Formula  Space group  expt.  Functional  Remark  Highest-frequency Γ mode without LO–TO splitting [cm-1]
TaBO4  I41/amd, no. 141  -  r2SCAN meta-GGA  without LO-TO splitting  1003
CeGeO4  I41/amd, no. 141  -  HSE06 hybrid DFT  without LO-TO splitting  847
Cd3SiO5  P4/nmm, no. 129  -  r2SCAN meta-GGA  without LO-TO splitting  952
NiNd2BaO5  Immm, no. 71  -  r2SCAN meta-GGA  without LO-TO splitting  684
TaGaO4  Pnc2, no. 30  -  r2SCAN meta-GGA  without LO-TO splitting  866
CrMgO4  C2/m, no. 12  -  r2SCAN meta-GGA  without LO-TO splitting  1029
NbZrO4F  P2221, no. 17  -  r2SCAN meta-GGA  without LO-TO splitting  894
Hf3Pb4TeO13  R3m, no. 160  -  HSE06 hybrid DFT  without LO-TO splitting  819
scheelite-type WBaO4  -  highest zone-centre phonon = 924 cm⁻¹ (scheelite, tetragonal, powder, Raman)  r2SCAN meta-GGA  without LO-TO splitting  938
Y2SiO5  C2/c, no. 15  -  HSE06 hybrid DFT  without LO-TO splitting  978
TaScO4  C2/c, no. 15  -  r2SCAN meta-GGA  without LO-TO splitting  817
orthorhombic Mn2Ca3O7  Cmc21, no. 36  -  r2SCAN meta-GGA  without LO-TO splitting  801
ordered LaGa0.125Al0.875O3  Pm-3m, no. 221  -  HSE06 hybrid DFT  without LO-TO splitting  810
ZrBi2O5  Pnma, no. 62  -  r2SCAN meta-GGA  without LO-TO splitting  611
ordered In0.5Ga0.5O  Pbca, no. 61  -  r2SCAN meta-GGA  without LO-TO splitting  797
scheelite-type MoBaO4  -  highest zone-centre phonon = 892 cm⁻¹ (spontaneous Raman)  r2SCAN meta-GGA  without LO-TO splitting  907